Simulation summary

Compound & Symmetry & System & observed & Theory & Remark & Result \\
\hline
ZnRhZrMg & F$\bar{4}$3m & - & - & DFT-PBEsol & - & lowest Γ-point phonon frequency excluding acoustic modes (imaginary reported as negative) 102.9 cm⁻¹; electron-phonon coupling strength λ 0.602; mean free path l$_{e}$ of conduction electrons at 300 K 2.985 nm \\
Ag3NbS2TeSe & Cm & -2% biaxial strain in the (001) plane & - & DFT-HSE06 & - & computed lowest direct band-gap energy E$_{dir}$ 2.457 eV \\
Y$_{2}$KF$_{7}$ & Cmmm & on the lattice of KSc2F7 & - & HSE06+BSE & - & n at 589 nm including e–h interaction 1.580 \\
Pd$_{7}$V & I4/mmm & +2% uniaxial strain along [110] & - & MEAM (force field) & - & volume 15 Å³/atom \\
SnAlCuSe$_{4}$ & I$\bar{4}$ & +2% biaxial strain in the (001) plane, other dimensions held & - & DFT-PBEsol & - & strain energy E$_{s}$ 4.638 meV/atom; direction-averaged in-plane stress σ$_{ip}$ (positive for tension) 1.455 GPa \\
D019 GaFe$_{3}$ & - & +0.8% uniaxial strain along [0001] & - & PBEsol+DMFT & - & highest long-lived on-site d-electron moment in the paramagnetic (PM) phase 1.483 μB; largest unscreened (instantaneous) d-shell local moment 2.194 μB; m*/m$_{band}$ 3.805 \\
Ag$_{2}$Hf & P6/mmm & - & - & HISS & without LO-TO splitting & highest optical phonon frequency at Γ 183 cm⁻¹ \\
WC-type NbN & P$\bar{6}$m2 & - & - & DFT-HSE06 & without LO-TO splitting & highest optical phonon frequency at Γ 562 cm⁻¹ \\
HgAg2SiTe4 & I-42m & - & - & DFT-PBEsol & without LO-TO splitting & highest optical phonon frequency at Γ 339 cm⁻¹ \\
AlZr$_{6}$O & R$\bar{3}$ & - & - & DFT-r2SCAN & - & phonon-limited basal-plane resistivity at 300 K 133.7 uOhm cm; ρ$_{ph}$(300 K) along c 74.88 uOhm cm; electron-phonon coupling strength λ 0.600; mean free path l$_{e}$ of conduction electrons at 300 K 1.881 nm \\
HfNb3C4 & Cmmm & - & - & HISS & - & Debye temperature (elastic) 749.0 K \\
tetradymite-type Bi2Te2Se & R-3m & -1.5% uniaxial strain along [1-100] & Bi2Te2Se (R-3m): highest zone-centre phonon 155 cm⁻¹ (at 10 K, by Raman scattering, on a single crystal) & r²SCAN+D3(BJ) & without LO-TO splitting & highest optical phonon frequency at Γ 157 cm⁻¹ \\
LiAgAl2Se4 & I-42m & +1.8% shear strain between [110] and [001] & - & DFT-r2SCAN & - & strain energy E$_{s}$ 0.482 meV/atom; shear stress 0.362 GPa \\
GaCuBeSe$_{3}$ & Cm & - & - & revPBE0+SOC & - & computed electronic band gap 2.4 eV \\
KLa2F7 & Cmmm & - & - & DFT-r2SCAN & doubtful & directional harmonic mean hole mass ⟨1/m$_{h}$*⟩⁻¹ 2.393 m₀ \\
Lu$_{2}$AsTe & R3m & - & - & DFT-r2SCAN & - & volume 25 Å³/atom \\
Pb$_{2}$BaS$_{3}$ & Immm & - & - & BLYP & - & volume 31 Å³/atom \\
InKS & P2$_{1}$/m & +2% biaxial strain in the (001) plane & - & DFT-r2SCAN & - & computed lowest direct band-gap energy E$_{dir}$ 1.628 eV \\
Al$_{3}$InAs$_{2}$Sb$_{2}$ & R3m & -1.5% biaxial strain in the (0001) plane & - & DFT-PBEsol & without LO-TO splitting & highest optical phonon frequency at Γ 365 cm⁻¹ \\
Zn$_{3}$Mg$_{3}$SSe$_{2}$Te$_{3}$ & Pm & - & - & MACE-MPA-0 (machine-learned potential) & - & volume 28 Å³/atom \\
SrLaPd2Sb2 & P-3m1 & - & - & SevenNet-l3i5 (machine-learned potential) & - & lowest Γ-point phonon frequency excluding acoustic modes (imaginary reported as negative) 44.37 cm⁻¹ \\
YAl2S3 & P-3m1 & - & - & TM & - & E$_{f}$ -1.0 eV atom⁻¹ \\
In$_{2}$AlN$_{3}$ & Imm2 & - & - & PET-OMAD-S (machine-learned potential) & - & G$_{Hill}$ 66.14 GPa; polycrystalline Young's modulus (Hill) 173.2 GPa; Poisson's ratio from the Hill-averaged bulk and shear moduli 0.310; H$_{V}$ (empirical estimate) 9.986 GPa; polycrystalline longitudinal sound velocity 6.291 km s⁻¹; polycrystalline transverse sound velocity 3.303 km s⁻¹ \\
NiWTa$_{2}$ & P4/mmm & - & - & SevenNet-l3i5 (machine-learned potential) & - & lowest Γ-point phonon frequency excluding acoustic modes (imaginary reported as negative) 89.43 cm⁻¹ \\